cubic Fr₂LuAgBr₆ (francium lutetium silver bromide) in Fm-3m, cubic; B1WC; calculated bandgap energy 4.0 eV
rhombohedral LiK₂BiI₆ (lithium potassium bismuth iodide) in R3, rhombohedral; GGA-PBEsol; second-order elastic constant C33 16.43 GPa; second-order elastic constant C44 4.32 GPa; Poisson's ratio (Hill) 0.377; aggregate compressional wave velocity VP 2.126 km/s; transverse sound velocity vt of the polycrystalline aggregate 0.944 km/s; elastic Debye temperature θD 92.73 K
cubic Ba₄NaB₃N₆ in Im-3m, cubic; rVV10; volume 18 Å³/atom [measured: volume 17.72 Å³/atom (diffraction)]
tetragonal InAgAt₄ in I-4, tetragonal, +0.8% biaxial strain in the (001) plane; HSE06; calculated bandgap energy 2.2 eV
CuSnBi in P63mc; r²SCAN; lowest optical-branch frequency at the BZ center (negative for an imaginary mode) 28.40 cm-1
tetragonal Ga₂AlPSb₂ in I-4m2, tetragonal; LDA; volume 25 Å³/atom
monoclinic HfNbTi₂C₄ (hafnium niobium titanium carbide) in P2/m, monoclinic; GGA-PBEsol; D(E) averaged from about 0.2 eV below to about 0.2 eV above EF 0.247 states/eV per atom; Hill-averaged shear modulus GH 202.5 GPa; E_Hill 487.4 GPa; Poisson's ratio (Hill) 0.203; aggregate compressional wave velocity VP 8.240 km/s; transverse sound velocity vt of the polycrystalline aggregate 5.029 km/s
tetragonal MgHgZn₂Te₄ (magnesium mercury zinc telluride) in I-42m, tetragonal; B1WC; calculated bandgap energy 1.7 eV
orthorhombic IrPSe in Pmn2₁, orthorhombic, on the lattice of IrPTe; r²SCAN; calculated lowest direct band-gap energy E_dir 1.580 eV
rhombohedral BaGeF₆ in R-3, rhombohedral; r²SCAN; electron effective mass m* 0.61 mₑ
tetragonal YNi₂In₄ intermetallic in I4/mmm, tetragonal; GGA-PBEsol; D(E) averaged from about 0.2 eV below to about 0.2 eV above EF 0.635 states/eV per atom; Hill-averaged shear modulus GH 21.88 GPa; E_Hill 60.74 GPa; second-order elastic constant C11 123.1 GPa; second-order elastic constant C12 97.86 GPa; second-order elastic constant C13 54.04 GPa
HfZrGe2O8 in Cm, at 20 GPa; HSE06; calculated lowest direct band-gap energy E_dir 6.150 eV